Computed values

We ran GGA-PBEsol on P4 Se3 Ta4 Te1 (C2) (remark: doubtful: it relaxed to a cell whose proportions differ from the given one's by over 8%) and found that its formation energy is -0.7 eV/atom.
We ran SCAN on HfWMo₂Se₈ (hafnium tungsten molybdenum selenide) (C2) (remark: doubtful: it includes the strain energy of another functional's geometry) and found that its formation energy is -0.7 eV/atom.
When In2S2Se (Immm) is calculated with GGA-PBEsol, the formation energy is -0.5 eV/atom.
When S1 Sb4 Se1 (P-1) is calculated with r2SCAN+rVV10, the formation energy is -0.1 eV/atom.
We ran LDA on I1 K3 O1 (Pm-3m) and found that its formation energy is -1.5 eV/atom.
We ran HSE on Ge1 O6 Si1 Sn1 (P312) and found that its formation energy is -2.0 eV/atom.
We ran mBEEF on Pb3GeS3Se (Pmmm) and found that its formation energy is -0.4 eV/atom.
We ran LAK on BaSnPbO3 (Cc) (remark: doubtful: it includes the strain energy of another functional's geometry) and found that its formation energy is -2.0 eV/atom.
When MgCd₂Se₃ (magnesium cadmium selenide) (P3m1) is calculated with r2SCAN+D3(BJ)-ATM, the formation energy is -1.0 eV/atom.
We ran SCAN on intermetallic MgLaNi₂Bi₂ (P-3m1) (remark: doubtful: it includes the strain energy of another functional's geometry) and found that its formation energy is -0.4 eV/atom.
We ran LAK on Mn₂AlB₂ MAB phase (Cmmm) (remark: doubtful: it includes the strain energy of another functional's geometry) and found that its formation energy is -0.1 eV/atom.
When Ba2 Br5 Cl1 Sr1 (Cm) is calculated with r²SCAN, the formation energy is -2.7 eV/atom.
When In5Ga2Sb7 (I-4m2) is calculated with r2SCAN+D3(BJ), the formation energy is -0.2 eV/atom.
We ran vdW-DF-cx on intermetallic Ca₂Pd₂Sn (Immm) (remark: doubtful: it includes the strain energy of another functional's geometry) and found that its formation energy is -0.8 eV/atom.
When Se1 Te1 Zn2 (P3m1) is calculated with r2SCAN+SOC, the formation energy is -0.7 eV/atom.
We ran PET-OMat-S+D3(BJ) (machine-learned potential) on CuInS₂ (copper indium sulfide) (P3m1) and found that its formation energy is -0.5 eV/atom. As measured, CuInS2 (I-42d) has a formation enthalpy of -221.7 kJ/mol.
We ran SCAN+rVV10 on Co₂ZnSi₂ (cobalt zinc silicide) (P4/mbm) (remark: doubtful: it includes the strain energy of another functional's geometry) and found that its formation energy is -0.3 eV/atom.
When intermetallic BaSr₂Ca₃ (P4/mmm) is calculated with PBEsol+D3(BJ), the formation energy is 0.0 eV/atom.
When Al1 Ca3 Ga2 O14 Si2 Ta1 (C2) is calculated with HSE, the formation energy is -2.9 eV/atom.
We ran optB88-vdW on LaYCuGe (Amm2) (remark: doubtful: it includes the strain energy of another functional's geometry) and found that its formation energy is -0.5 eV/atom.
We ran HSE on MgPbSn₂Te₄ (magnesium lead tin telluride) (P2/m) (remark: doubtful: it includes the strain energy of another functional's geometry) and found that its formation energy is -0.5 eV/atom.
When intermetallic Mg₄LaY (F-43m) is calculated with GGA-PBEsol, the formation energy is -0.1 eV/atom.
We ran GGA-PBEsol on intermetallic BaMg₂ZnGa (I4mm) and found that its formation energy is -0.2 eV/atom.
We ran LDA on La₂Zn₃Hg₃Si₂ (lanthanum zinc mercury silicide) (C2) (remark: doubtful: it includes the strain energy of another functional's geometry) and found that its formation energy is -0.4 eV/atom.